Simulation summary

compound	space group	case	lab value	theory	remark	result
simple cubic antimony	-	at 4 GPa	-	PBE+D3(BJ)	-	average vF 16.52 10⁵ m/s
GaAlAsSb	R3m, no. 160	-	-	PBE+SOC	-	mh* (harmonic average over directions) 0.104 m0
Pb3Ti2S7	I4/mmm, no. 139	on the lattice of Pb3Zr2S7	-	r²SCAN	-	calculated bandgap energy 0.00 eV
ZrSeO4	P2/m	at 7.5 GPa	-	PET-OMat-S (machine-learned potential)	-	atomic volume 12.1 Å³ per atom
willemite-II silicon nitride	-	-	Si3N4 (beta, P63/m): highest zone-centre phonon = 1045 cm⁻¹ (ceramic, 300 K, micro-Raman)	GFN1-xTB (tight binding)	without LO-TO splitting	highest-frequency Γ mode without LO–TO splitting 751 cm^-1
ordered Ga0.8In0.2N	R-3m, no. 166	-0.5% biaxial strain in the (0001) plane	-	GFN1-xTB (tight binding)	-	elastic strain energy 0.378 meV/atom; mean in-plane stress σ∥ (positive = tensile) -1.092 GPa
Al3AsSb2	P3m1, no. 156	-	-	GGA-PBEsol	-	atomic volume 27.0 Å³ per atom
hafnium silicon telluride	P4/nmm, no. 129	-	-	PBE+D3(BJ)	-	bulk modulus B 58 GPa
CdMnTi2O6	R3, no. 146	+1.5% biaxial strain in the (0001) plane	-	r²SCAN	-	largest local magnetic moment (spin contribution) 4.481 μ_B
NbVSi2	Pmmm, no. 47	-	-	PET-MAD-S 1.6 (machine-learned potential)	-	E_form -0.26 eV per atom
In2TeS	Fmmm	-	-	PW91	doubtful: it includes the strain energy of another functional's geometry	E_form -0.37 eV per atom
InAlS3	P63/mmc	+1% uniaxial strain along [11-20]	-	GGA-PBEsol	-	elastic strain energy 0.367 meV/atom; uniaxial tensile stress (negative in compression) 0.586 GPa
CaB2PtO6	R-3	-	-	GGA-PBEsol	-	calculated Eg^dir 2.354 eV
HfNbTi2Si4	Pmmm, no. 47	+1.6% biaxial strain in the (100) plane, other dimensions held	-	GGA-PBEsol	-	nearest-neighbor distance averaged over all atoms 2.632 Å; smallest first-neighbour distance of hafnium 2.701 Å; distance from hafnium to the furthest atom in its first coordination sphere 2.959 Å
MgAg2SiTe4	I-4	-	-	HSE06@PBE	-	calculated bandgap energy 1.65 eV
ZnTeO4	F-43m, no. 216	-	-	GGA-PBEsol	doubtful	mh* (harmonic average over directions) 8.422 m0